{"compound": "ZrTiSi2", "system": "(100) film, about 10 Å thick (on the ordered crystal's own axes)", "method": "DFT (r2SCAN)", "work function [eV]": 3.51}
{"compound": "tetragonal BaCu2B2O6", "space_group": "I4/mcm", "method": "DFT (PBE)", "remark": "not the ground state", "magnetic moment [μB per atom]": 0.18}
{"compound": "monoclinic ordered W0.5Mo0.5Te2", "space_group": "C2/m", "method": "HSE06@PBE", "theoretical smallest direct gap [eV]": 1.419}
{"compound": "(0 1 0) orthorhombic Ga3As2Sb surface", "space_group": "Imm2", "system": "18.8 Å thick film", "method": "DFT (PBE)", "electron affinity [eV]": 4.21}
{"compound": "(0 0 1) rock-salt ScBi surface", "space_group": "Fm-3m", "system": "9.0 Å thick film", "method": "DFT (PBEsol)", "surface energy [J/m²]": 0.59}
{"compound": "(10-10) trigonal KAgBr2 surface", "space_group": "P-3m1", "system": "11.0 Å thick film", "method": "DFT (r2SCAN)", "theoretical smallest direct gap [eV]": 2.763}
{"compound": "TiS2", "space_group": "P-3m1", "system": "sheet, 1 layer", "method": "optB88-vdW", "formation energy [eV per atom]": -1.54}
{"compound": "(1 1 0) cubic Cu surface", "space_group": "Fm-3m", "system": "9.0 Å thick film", "experimental value": "Cu (Fm-3m): mean surface energy 1.65 J/m²", "method": "PBE+D3", "remark": "doubtful: it includes the strain energy of another functional's geometry", "surface energy [J/m²]": 2.32}
{"compound": "orthorhombic Ga2AlP2Sb", "space_group": "Imm2", "system": "neutral Vac(P) (next to 4 Ga), 30-atom supercell at -2.25% (001) epitaxial strain ({001} in tetragonal indexing), pure-element chemical potentials", "method": "MACE-MPA-0+D3(BJ) (machine-learned potential)", "formation energy [eV]": 2.49}
{"compound": "(1 1 0) cubic MgO surface", "space_group": "Fm-3m", "system": "10.4 Å thick film", "experimental value": "MgO (Fm-3m): mean surface energy 1 J/m² (298 K, in vacuum)", "method": "DFT (PBE)", "surface energy [J/m²]": 2.14}
{"compound": "hexagonal WS2", "space_group": "P63/mmc", "system": "two-dimensional crystal, number of layers: 1", "experimental value": "WS2 (R3m): ionisation energy 5.74 eV (film, 1 layer)", "method": "PBE+D3(BJ)", "ionization energy [eV]": 5.65}
{"compound": "tetragonal Mo2Ga5", "space_group": "P4/mbm", "method": "DFT (PBE)", "volume [Å³ per atom]": 16.3}
{"compound": "(11-20) trigonal AgSbSeTe surface", "space_group": "P3m1", "system": "8.5 Å thick film", "method": "DFT (PBE)", "surface energy [J/m²]": 0.20}
{"compound": "monoclinic ordered Mg0.5Zn0.5O", "space_group": "Cm", "system": "Fe(Zn) (site 2 of 4), doped with 25% iron", "experimental value": "Mg0.5Zn0.5O (alloy): band gap 4.5 eV (film, metastable solid solution)", "method": "DFT (PBE)", "remark": "doubtful: the moment doesn't fit the electron count, so bands are partly filled on this k-mesh", "theoretical widest gap near the Fermi level [eV]": 0.374, "theoretical gap between filled and empty levels [eV]": 0.000}
{"compound": "monoclinic W3MoS4Te4", "space_group": "Pm", "system": "neutral H(i), relative to the pure elements, supercell of 24 atoms", "method": "DFT (r2SCAN)", "remark": "doubtful: it includes the strain energy of another functional's geometry", "formation energy [eV]": 0.97}
{"compound": "fluorite-type Al2Cu", "system": "neutral Vac(Al), periodic cell with 48 atoms", "method": "PW91", "remark": "doubtful", "density of states within about 0.4 eV of the Fermi level [states/eV per atom]": 0.335}
{"compound": "triclinic WMoTe2SSe", "space_group": "P1", "system": "Sn(Mo) (site 2 of 2), on 1 of 4 sublattice sites", "method": "r²SCAN+D3(BJ)", "lattice constant a [Å]": 3.398, "lattice constant b [Å]": 5.901, "lattice constant c [Å]": 14.28, "mean distance from the doped site to its 6 nearest neighbours [Å]": 2.789, "change in volume per atom [%]": 2.532}
{"compound": "triclinic Hg2Mg3Zn3S4Se4", "space_group": "P1", "method": "DFT (PBE)", "volume [Å³ per atom]": 24.6}
{"compound": "(11-20) trigonal ordered InP0.5Sb0.5 surface", "space_group": "P3m1", "system": "6.6 Å thick film", "method": "DFT (PBEsol)", "ionization energy [eV]": 5.05}
{"compound": "(11-20) rhombohedral Al2O3 surface", "space_group": "R-3", "system": "9.7 Å thick film", "method": "PBE+D3(BJ)", "ionization energy [eV]": 7.35}
{"compound": "rhombohedral Hf5CN4", "space_group": "R-3m", "system": "neutral H(i), relative to the pure elements, supercell of 30 atoms", "method": "DFT (PBEsol)", "formation energy [eV]": 1.42}
{"compound": "Ni4AgCuSnSb", "space_group": "I-4m2", "method": "DFT (PBEsol)", "remark": "doubtful: the cell and its end members may not have kept one structure", "energy of mixing from Ni4AgCuSn2 and Ni4AgCuSb2 in the P4/mmm structure [meV/atom]": -7.233}
{"compound": "GeSi2N4", "space_group": "P21/m", "system": "(010) surface, 7.4 Å film", "method": "GLLB-SC", "theoretical smallest direct gap [eV]": 2.512}
{"compound": "(1 0 0) orthorhombic Si5C surface", "space_group": "Imm2", "system": "5.3 Å thick film", "method": "DFT (PBE)", "density of states within about 0.2 eV of the Fermi level [states/eV per atom]": 0.548}